DFT results

GFN1-xTB (tight binding) run on trigonal Ge3C (P3m1) finished: bulk modulus K = 95 GPa
PET-MAD-S 1.6 (machine-learned potential) run on α-tungsten(VI) oxide (P4/nmm) finished: bulk modulus K = 147 GPa [lab value: WO3 (P21/c): bulk modulus = 27 GPa]
GGA-PBE run on cubic perovskite YAlO3 (Pm-3m) finished: bulk modulus K = 201 GPa [lab value: YAlO3 (Pnma): bulk modulus = 204 GPa (room-temperature measured value quoted from Poirier)]
rigid-ion Morse (force field) run on Sc2ZnO4 spinel finished: bulk modulus K = 168 GPa
PET-OMat-S (machine-learned potential) run on Ag3Zn (R-3m) finished: bulk modulus K = 87 GPa
GGA-PBEsol run on rhombohedral NiO (nickel(II) oxide) (R-3m) finished: bulk modulus K = 224 GPa [lab value: bulk modulus = 173.3 GPa (trigonal, single crystal, 296 K, adiabatic, Hill average, ultrasonic pulse)]
PET-OMat-S+D3(BJ) (machine-learned potential) run on InN (indium nitride) finished: bulk modulus K = 129 GPa [lab value: bulk modulus = 139 GPa (wurtzite, X-ray)]
PET-OMat-S (machine-learned potential) run on trigonal ordered In0.5Al0.5N (P3m1) finished: bulk modulus K = 147 GPa
MACE-MPA-0 (machine-learned potential) run on orthorhombic Fe3RhCo2 (Pmma) finished: bulk modulus K = 207 GPa
GGA-PBEsol run on tetragonal KAgTe (P4/nmm) finished: bulk modulus K = 26 GPa
MACE-MPA-0 (machine-learned potential) run on K2SbNbO6 (Fm-3m) finished: bulk modulus K = 149 GPa
GGA-PBE run on tetragonal Mo2Al3 (I4/mmm) finished: bulk modulus K = 145 GPa
MACE-MPA-0 (machine-learned potential) run on orthorhombic Co5NiSi3 (Amm2) finished: bulk modulus K = 206 GPa
GGA-PBEsol run on cubic sodium selenoantimonate finished: bulk modulus K = 22 GPa
GGA-PBE run on Al4PAs3 (Amm2) finished: bulk modulus K = 71 GPa
MACE-MPA-0 (machine-learned potential) run on Fe3Co2Ni (P4/mmm) finished: bulk modulus K = 191 GPa